DFT results

[HSE03] CaFeO2Cl in C2/m, monoclinic, (100) slab, thickness t = 14.1 Å (remark: not the ground state): magnetic moment per atom = 0.87 μ_B/atom
[hybrid DFT (HSE06)] In3GaAs4 in Cm, Al substituting for Ga (site 1 of 2), 1 in 6: calculated largest energy gap near the Fermi level = 0.421 eV, calculated energy separation between the highest filled and lowest empty states = 0.421 eV; vs measured: undoped In3GaAs4 (alloy, F-43m): band gap = 0.57 eV (13 K, photoluminescence)
[DFT (LDA)] SnGe5 in Pmm2: N(E) within ~0.4 eV of E_F = 0.070 states/eV per atom
[DFT (r2SCAN)] NiAgCu2 in I4/mmm, tetragonal: unit-cell edge length a = 3.754 Å, c = 7.144 Å, calculated density = 9.687 g cm⁻³, mean NN distance = 2.591 Å, shortest interatomic contact = 2.591 Å
[hybrid DFT (HSE06)] Ta2NbWCo8 in P3m1, trigonal (remark: doubtful: the cells may be in different spin or electronic states, so their differences needn't come from the stated change): N(E) within ~0.4 eV of E_F = 0.514 states/eV per atom, electron spin polarization in an energy window around E_F = -7.42 %, largest atomic spin magnetic moment = 2.177 Bohr magnetons
[HSEsol] NaIrS2 in P-3m1, (10-10) surface, 6.3 Å film (remark: doubtful: it includes the strain energy of another functional's geometry): surface energy σ = 1.04 J/m²
[HSE12] omega-Ti: N(E) within ~0.4 eV of E_F = 0.494 states/eV per atom
[sX-LDA] GaAl5N6 in Amm2, orthorhombic, neutral missing nitrogen atom (v(N)) (site 5 of 6), periodic cell with 48 atoms: calculated largest energy gap near the Fermi level = 2.290 eV, calculated energy separation between the highest filled and lowest empty states = 0.833 eV, total magnetic moment per cell = 1 Bohr magnetons, largest atomic spin magnetic moment = 0.096 Bohr magnetons
[r²SCAN+D3(BJ)] TiTaTe in P4/nmm, tetragonal: V/N = 20.9 Å³ per atom
[WC] CsAuF4 in C2/m, monoclinic, magnesium substitutional on gold (Mg(Au)) (site 2 of 2), 1 out of 4 (remark: doubtful: the moment doesn't fit the electron count, so bands are partly filled on this k-mesh): calculated largest energy gap near the Fermi level = 2.929 eV, calculated energy separation between the highest filled and lowest empty states = 0.000 eV
[PBEsol+DMFT] RhIn4 in P4/mmm, tetragonal: long-time d-shell moment in the paramagnet (maximum over sites) = 0.029 Bohr magnetons, max. instantaneous d moment = 1.126 Bohr magnetons, quasi-particle mass in units of the bare band mass = 1.031
[MS1] SrGa2B2O7 in Cmcm, orthorhombic, neutral missing gallium atom (v(Ga)), 48 atoms per supercell, pure elements as reference (remark: doubtful: it includes the strain energy of another functional's geometry): ΔE_f = 9.17 eV